Simulation summary

DFT (r2SCAN) predicts that tetragonal HgPdZr4 (space group No. 123) has a lattice constant a of 3.335 Å, a lattice constant c of 11.45 Å, a density of 8.765 g/cm³ and a mean distance to the nearest neighbour of 2.989 Å.
DFT (PBEsol) predicts that ScInSSe (space group R3m) has a lattice constant a of 3.751 Å, a lattice constant c of 22.61 Å, a density of 4.898 g/cm³ and a mean distance to the nearest neighbour of 2.730 Å.
DFT (PBEsol) gives trigonal ordered In0.5Ga0.5Sb (space group No. 156) a lattice constant a of 4.451 Å, a lattice constant c of 7.358 Å, a density of 5.630 g/cm³ and a mean distance to the nearest neighbour of 2.698 Å.
DFT (r2SCAN) predicts that orthorhombic LaPt2Y (space group No. 38) (under biaxial strain of +1.6% in the (001) plane) has a lattice constant a of 4.596 Å, a lattice constant b of 3.941 Å, a lattice constant c of 10.62 Å, a density of 10.67 g/cm³, a mean distance to the nearest neighbour of 2.927 Å and a shortest distance from Y to its first shell of neighbours of 2.960 Å.
DFT (r2SCAN) gives cubic AlMgSrZn (space group No. 216) (at a pressure of 1.5 GPa) a lattice constant a of 7.132 Å, a density of 3.740 g/cm³, a mean distance to the nearest neighbour of 3.088 Å and a mean distance from the Sr site to its 8 nearest neighbours of 3.088 Å.
rVV10 predicts that orthorhombic ClGa (space group No. 63) has a lattice constant a of 3.797 Å, a lattice constant c of 4.821 Å, a density of 3.388 g/cm³, a mean distance to the nearest neighbour of 2.466 Å and a mean distance from Cl to its 2 nearest neighbours of 2.466 Å.
rVV10 gives Ti2Sn3S7Se3 (space group P3m1) (+1.5% uniaxial strain along [11-20]) a lattice constant a of 3.683 Å, a lattice constant c of 29.42 Å, a density of 4.349 g/cm³, a longest distance from S to its first shell of neighbours of 2.625 Å and a mean transverse strain of -0.389 %.
DFT (r2SCAN) gives monoclinic ordered Hg0.5Cd0.5Se0.75Te0.25 (space group No. 6) (under biaxial strain of -1.5% in the (100) plane) a lattice constant a of 7.327 Å, a lattice constant b of 4.361 Å, a lattice constant c of 7.567 Å, a density of 6.803 g/cm³, a mean distance to the nearest neighbour of 2.669 Å and a shortest distance from Se to its first shell of neighbours of 2.627 Å.
DFT (PBEsol) gives TeO2 (space group Fdd2) (remark: doubtful) a lattice constant a of 7.734 Å.
DFT (PBEsol) predicts that AlB2-type B2Sc (space group No. 191) (+3% strain applied along the [0001] axis) has a lattice constant a of 3.117 Å, a lattice constant c of 3.594 Å, a density of 3.657 g/cm³, a mean distance to the nearest neighbour of 2.047 Å, a shortest distance from Sc to its first shell of neighbours of 2.543 Å and a longest distance from Sc to its first shell of neighbours of 2.543 Å. When unstrained B2Sc (AlB2 type, P6/mmm) is measured, the density is 3.67 g/cm³ (298 K). When unstrained B2Sc (P6/mmm) is measured, a = 3.15, c = 3.52 Å (diffraction).
DFT (r2SCAN) gives rhombohedral NbO3Sr (space group No. 167) a lattice constant a of 5.712 Å, a lattice constant c of 13.93 Å, a density of 5.785 g/cm³ and a mean distance to the nearest neighbour of 2.155 Å.
DFT (r2SCAN) gives tetragonal CuPdPtSn (space group No. 119) a lattice constant a of 4.050 Å, a lattice constant c of 7.516 Å, a density of 13.03 g/cm³ and a mean distance to the nearest neighbour of 2.762 Å.
hybrid DFT (HSE06) predicts that tetragonal Mg4NaSb3 (space group No. 123) (at a pressure of 2 GPa) has a lattice constant a of 4.561 Å, a lattice constant c of 10.58 Å, a density of 3.664 g/cm³, a mean distance to the nearest neighbour of 2.922 Å and a mean distance from the Na site to its 20 nearest neighbours of 4.061 Å.
DFT (r2SCAN) gives α-SnS (space group Pnma) a lattice constant a of 11.39 Å, a lattice constant b of 3.957 Å, a lattice constant c of 4.548 Å, a density of 4.885 g/cm³, a mean distance to the nearest neighbour of 2.634 Å and a shortest distance from S to its first shell of neighbours of 2.634 Å. Experiment gives it a = 11.19, b = 3.98, c = 4.33 Å (295 K, synchrotron powder XRD, on the paper's own axes) and a density of 5.08 g/cm³ (288 to 298 K).
DFT (r2SCAN) predicts that orthorhombic FeMnNb4Ta4 (space group No. 65) (+0.8% strain applied along the [010] axis) has a lattice constant a of 4.480 Å, a lattice constant b of 16.37 Å, a lattice constant c of 4.481 Å, a density of 12.19 g/cm³, a mean distance to the nearest neighbour of 2.735 Å and a shortest distance from Fe to its first shell of neighbours of 2.699 Å.
DFT (r2SCAN) predicts that trigonal ordered Hg0.375Zn0.625S0.625Se0.375 (space group No. 156) has a lattice constant a of 3.989 Å, a lattice constant c of 26.69 Å, a density of 5.985 g/cm³, a mean distance to the nearest neighbour of 2.415 Å, a shortest distance from Se to its first shell of neighbours of 2.436 Å and a longest distance from Se to its first shell of neighbours of 2.625 Å.
DFT (r2SCAN) predicts that trigonal Al2NiPt3Y2 (space group No. 156) has a lattice constant a of 4.272 Å, a lattice constant c of 9.187 Å, a density of 10.01 g/cm³ and a mean distance to the nearest neighbour of 2.650 Å.
DFT (r2SCAN) predicts that monoclinic ordered Rb0.2K0.8F (space group No. 12) has a lattice constant a of 12.63 Å, a lattice constant b of 3.804 Å, a lattice constant c of 9.332 Å, a density of 2.868 g/cm³, a mean distance to the nearest neighbour of 2.649 Å and a β of the conventional cell of 119.5 °.
hybrid DFT (HSE06) gives cubic LaO6OsRa2 (space group No. 225) (remark: not the ground state) a lattice constant a of 8.646 Å, a density of 9.015 g/cm³ and a mean distance to the nearest neighbour of 2.223 Å.
DFT (PBEsol) gives monoclinic ordered Ba0.2Ca0.8Te (space group No. 12) (under biaxial strain of -4.5% in the (001) plane) a lattice constant a of 14.39 Å, a lattice constant b of 4.336 Å, a lattice constant c of 11.50 Å, a density of 4.967 g/cm³, a mean distance to the nearest neighbour of 3.089 Å and a shortest distance from Ba to its first shell of neighbours of 3.290 Å.
DFT (PBEsol) gives triclinic Cs2O5Se2 (space group No. 1) (remark: doubtful) a lattice constant a of 5.357 Å.
DFT (r2SCAN) gives AlB2-type B2Cr a lattice constant a of 2.981 Å, a lattice constant c of 3.055 Å, a density of 5.199 g/cm³, a mean distance to the nearest neighbour of 1.915 Å and a mean distance from Cr to its 12 nearest neighbours of 2.301 Å. As measured, it has a = 2.969 Å (hexagonal) and a density of 5.15 g/cm³.
DFT (r2SCAN) predicts that orthorhombic Ag2GeHgSe2Te2 (space group No. 42) (-1.5% strain applied along the [100] axis) has a lattice constant a of 8.511 Å, a lattice constant b of 8.860 Å, a lattice constant c of 12.43 Å, a density of 6.390 g/cm³, a mean distance to the nearest neighbour of 2.558 Å and a shortest distance from Se to its first shell of neighbours of 2.401 Å.
DFT (r2SCAN) gives SrMgPtGe2 (space group I-4m2) (+2.25% biaxial strain in the (001) plane) a lattice constant a of 4.387 Å, a lattice constant c of 10.94 Å, a density of 7.133 g/cm³, a mean distance to the nearest neighbour of 2.744 Å, a shortest distance from Pt to its first shell of neighbours of 2.636 Å and a longest distance from Pt to its first shell of neighbours of 2.636 Å.
DFT (r2SCAN) predicts that rhombohedral CGaTa2 (space group No. 160) has a lattice constant a of 3.086 Å, a lattice constant c of 20.56 Å, a density of 13.03 g/cm³, a mean distance to the nearest neighbour of 2.332 Å and a shortest distance from Ga to another atom of 2.796 Å. As measured, CGaTa2 (P63/mmc) has a density of 13.05 g/cm³ (theoretical density from lattice parameters).
hybrid DFT (HSE06) predicts that tetragonal O4PbZr (space group No. 109) has a lattice constant a of 6.920 Å, a lattice constant c of 6.660 Å, a density of 7.549 g/cm³ and a mean distance to the nearest neighbour of 2.108 Å.
hybrid DFT (HSE06) predicts that monoclinic O6SrW2 (space group No. 12) (under biaxial strain of -1.5% in the (001) plane) has a lattice constant a of 4.999 Å, a lattice constant b of 8.671 Å, a lattice constant c of 5.722 Å, a density of 7.402 g/cm³, a mean distance to the nearest neighbour of 1.957 Å and a shortest distance from O to its first shell of neighbours of 1.867 Å.
DFT (r2SCAN) predicts that orthorhombic ordered Ge0.5Si0.5O2 (space group No. 65) has a lattice constant a of 6.045 Å, a lattice constant b of 6.111 Å, a lattice constant c of 2.770 Å, a density of 5.345 g/cm³, a mean distance to the nearest neighbour of 1.803 Å and a mean distance from Ge to its 6 nearest neighbours of 1.873 Å.
DFT (r2SCAN) gives monoclinic AlNbO4 (space group No. 13) (under biaxial strain of -2% in the (100) plane) a lattice constant a of 4.626 Å, a lattice constant b of 5.341 Å, a lattice constant c of 4.769 Å, a density of 5.189 g/cm³, a mean distance to the nearest neighbour of 1.878 Å and a shortest distance from O to its first shell of neighbours of 1.865 Å.
DFT (r2SCAN) gives orthorhombic HfMg2Pt4ScSr2 (space group No. 21) a lattice constant a of 6.160 Å, a lattice constant b of 11.83 Å, a lattice constant c of 6.161 Å, a density of 9.082 g/cm³ and a mean distance to the nearest neighbour of 2.813 Å.
DFT (r2SCAN) gives orthorhombic Al3Ni2 (space group No. 71) (under biaxial strain of -1% in the (100) plane) a lattice constant a of 2.827 Å, a lattice constant b of 3.596 Å, a lattice constant c of 12.66 Å, a density of 5.119 g/cm³, a mean distance to the nearest neighbour of 2.398 Å and a shortest distance from Al to its first shell of neighbours of 2.394 Å. As measured, unstrained Al3Ni2 (P-3m1) has a density of 4.9 g/cm³.
DFT (r2SCAN) gives orthorhombic CoGe2 (space group No. 64) (under biaxial strain of -1.5% in the (100) plane) a lattice constant a of 10.91 Å, a lattice constant b of 5.519 Å, a lattice constant c of 5.522 Å, a density of 8.159 g/cm³, a mean distance to the nearest neighbour of 2.431 Å and a shortest distance from Co to its first shell of neighbours of 2.428 Å. In the lab, unstrained CoGe2 (face-centered orthorhombic) shows a density of 7.5 g/cm³.